## monoclinic Cu₅AgI₆ (Pm, monoclinic)
PBE results
lattice constant a: 7.595 Å
lattice constant b: 4.362 Å
lattice constant c: 10.77 Å
β of the conventional cell: 90.21 °

## orthorhombic Sr₂K₅Sb₃ (Fmmm, orthorhombic), Ba(K) center (12-fold site), site fraction 1/15
PBE results
lattice constant a: 8.105 Å
lattice constant b: 8.097 Å
lattice constant c: 26.39 Å
mean distance from the doped site to its 12 nearest neighbours: 3.936 Å
change in volume per atom: 1.258 %

## orthorhombic PdWSi (Pnma, orthorhombic)
PBE results
lattice constant a: 6.517 Å
lattice constant b: 3.641 Å
lattice constant c: 7.463 Å
density: 11.94 g/cm³
mean distance to the nearest neighbour: 2.447 Å
shortest distance between two atoms: 2.356 Å

## rock-salt CdS (Fm-3m)
PBEsol results
lattice constant a: 5.391 Å
lab value: a = 5.464 Å (powder)

## Ga4Al4P3As5 (Pm), Cd substituting for Ga (site 4 of 4), 1 in 8
PBEsol results
lattice constant a: 6.811 Å
lattice constant b: 3.962 Å
lattice constant c: 13.06 Å
mean distance from the doped site to its 4 nearest neighbours: 2.533 Å
change in volume per atom: 1.115 %

## orthorhombic diplatinum silicide (Pt₂Si) (Fmmm, orthorhombic), (110) biaxial strain, ε_∥ = +1.2%
PBEsol results
lattice constant a: 5.520 Å
lattice constant b: 5.622 Å
lattice constant c: 6.022 Å

## monoclinic Mo₄Se₄TeS₃ (Cm, monoclinic), Br(Se) center (site 1 of 4), site fraction 1/8
PBE+D3(BJ) results
lattice constant a: 26.17 Å
lattice constant b: 3.252 Å
lattice constant c: 5.614 Å
mean distance from the doped site to its 3 nearest neighbours: 2.604 Å
change in volume per atom: -0.004 %

## trigonal TiZrHfN₃ (P3m1, trigonal), (0001) biaxial strain, ε_∥ = +3%
PBEsol results
lattice constant a: 3.230 Å
lattice constant c: 7.461 Å